Cs2In2Sb3 [P21/c], interstitial H
functional: the study of a defect (r²SCAN+rVV10, against HSE06's band edges)
defect formation energy at mid-gap under the most favorable growth conditions: 1.35 eV

V3MoO6 [C2]
functional: HSE06
magnetic moment: 0.0 μ_B/atom

calcite-type InBO3 [R-3c]
functional: HSE06
theoretical band gap: 4.7 eV
experiment: band gap = 5.4 eV (powder)

Lu8Y7MoO18(O2)7 [Cm]
functional: r2SCAN
volume per atom: 12 Å^3/atom

ordered Hg0.8Cd0.2Se [I-4m2]
functional: r2SCAN
theoretical band gap: 0.0 eV

CuCdGaS3 [C2221]
functional: r2SCAN
mass per unit volume: 4.58 g/cm3
decomposition energy ΔE_d (compound minus competing phases): 23 meV/atom
E_coh per atom: 3.49 eV/atom

BaThCl6 [P-6]
functional: HSE06
theoretical E_g^dir: 5.42 eV

Hf2MnSi2 (111) [P4/mbm]
functional: r2SCAN
E_vac − E_F: 4.2 eV